Calculated properties

[DFT-PBE] KBa [Cmcm, no. 63]: atomic volume = 69.1 Å3/atom
[DFT-PBE] Ca2Ir2Ge [Immm, no. 71]: net spin moment = 0.00 μB/atom
[DFT (r2SCAN)] Lu2MnSi4 [Amm2]: ρ = 7.12 g cm⁻³, ΔE vs. competing phases = 88 meV per atom, cohesive energy Ec = 4.86 eV per atom, DOS at EF = 0.35 per eV per atom
[r2SCAN+rVV10] KMnCrTe2 [P4_2/mmc, no. 131]: atomic volume = 28.1 Å3/atom
[r2SCAN+U] K2NiPdF6 [I4/m, no. 87]: ρ = 4.21 g cm⁻³, ΔE vs. competing phases = 7 meV per atom
[r2SCANh] beta-MnS [F-43m, no. 216]: ΔEf = -1.25 eV per atom [observed: formation enthalpy -1.03 eV/atom (β, sphalerite, 298 K)]
[DFT-PBE] Ti4Fe2Ge3 [Amm2]: net spin moment = 0.00 μB/atom
[DFT (r2SCAN)] CmFe2AsN [Cmcm]: atomic volume = 14.7 Å3/atom
[DFT (r2SCAN)] Cu2TiAl [Fm-3m, no. 225]: atomic volume = 13.3 Å3/atom [observed: volume 13.66 Å³/atom (diffraction)]
[DFT (r2SCAN)] W2IrB2 [Fddd]: net spin moment = 0.00 μB/atom
[DFT (r2SCAN)] PmMg9Cd6Bi11 [R3m, no. 160]: ΔEf = -0.24 eV per atom
[DFT (r2SCAN)] CaMnO2 [R-3m]: ρ = 4.33 g cm⁻³, ΔE vs. competing phases = 46 meV per atom, cohesive energy Ec = 5.26 eV per atom
[r2SCANh] Ba2LaBiO6 [Fm-3m, no. 225]: calculated Eg = 3.81 eV [observed: Ba2LaBiO6 (C2/m): band gap 1.6 eV (optical absorption)]
[DFT (r2SCAN)] CuZnGaS3 [C222, no. 21]: atomic volume = 18.9 Å3/atom
[DFT (r2SCAN)] U2Al3C4 [P63/mmc]: largest site-resolved magnetic moment = 1.55 μB, volume magnetization μ0M = 0.00 T, absolute spin polarisation at the Fermi level = 0.0 %, lowest energy among non-FM spin configurations, referenced to FM = -47 meV per magnetic atom
[r2SCAN+rVV10] CrBr3 [R-3]: largest site-resolved magnetic moment = 2.85 μB, volume magnetization μ0M = 0.33 T, lowest energy among non-FM spin configurations, referenced to FM = 1 meV per magnetic atom [observed: ordered moment 2.74 μB (rhombohedral layered, for Cr, 6 K, neutron powder diffraction), saturation magnetisation 0.339 T (0 K)]